Computed values

Gd4Al4O11 (space group Pm, no. 6) by r²SCAN+rVV10 → ρ 7.42 g/cc, E_hull (compound itself excluded from the hull) 75 meV per atom, cohesion energy 6.82 eV per atom
Cu(BF4)F (space group C2/c) by r2SCAN meta-GGA → net magnetic moment μ 0.00 μB/atom
Cs2RuO4 (space group Pnma), gap: HSE06, wavelength: 589, thickness: 200 by an independent-particle absorption spectrum (r²SCAN, shifted to HSE06's gap) → computed optical absorption edge minus bandgap 0.02 eV, refractive index at 589 nm 1.91, birefringence at 589 nm 0.034
Sc3Ni2Si3 (space group Cmcm, no. 63), (010) face, no spin by r2SCAN meta-GGA → WF 3.29 eV
half-Heusler TaRuSb by r²SCAN with the gap of HSE06, with independent particles → film k at 365 nm 2.78, 365 nm refractive index (RI) of the film 4.31
Sc5O2 (space group C2/c) by r2SCAN meta-GGA → computed E_gap 0.00 eV
Hf3ZrO8 (space group I-42m, no. 121) by DD-r²SCANH with spin-orbit coupling → DD-r2SCANH minimum direct gap minus fundamental gap 0.03 eV
Hf2TiN (space group Immm) by r2SCAN meta-GGA → width of the photon-energy range with indefinite permittivity 0.11 eV, metric chroma (C*) 8, L* value 78, a* (+ red, − green) -1, CIE b* 7, lowest of the three principal plasma energies 2.93 eV
ScNiIrSi3 (space group I4/mmm) by r2SCAN meta-GGA → formation energy from the elements -0.70 eV per atom
Hf2PtN (space group Cmcm, no. 63) by r2SCAN meta-GGA → mean atomic volume 15.0 A^3/atom
YTa2N4 (space group Cmcm, no. 63) by r2SCAN meta-GGA → highest Γ-point phonon frequency without LO–TO splitting 742 cm⁻¹, lowest optical phonon frequency 70 cm⁻¹, root mean square phonon frequency ω_rms 415 cm⁻¹
cesium sodium bismuth chloride (Cs2NaBiCl6) (space group Fm-3m, no. 225) by HSE06 hybrid DFT → computed E_g^dir 4.85 eV
Mg3SeS2 (space group Cc, no. 9) by an independent-particle absorption spectrum (r²SCAN+rVV10, shifted to G0W0's gap) → computed optical absorption edge minus bandgap 0.06 eV
Na3Cd2Cl7 (space group Cmc21, no. 36), (100) face by r2SCAN meta-GGA → VBM depth below vacuum 7.30 eV
scheelite zirconium germanate by r²SCANh, of the electrons alone, at long wavelengths → double refraction 0.053, optical index n 2.077
NiAs-type titanium monosulfide by r²SCAN+rVV10 → mean atomic volume 14.7 A^3/atom [measured: volume = 15.18 Å³/atom (diffraction)]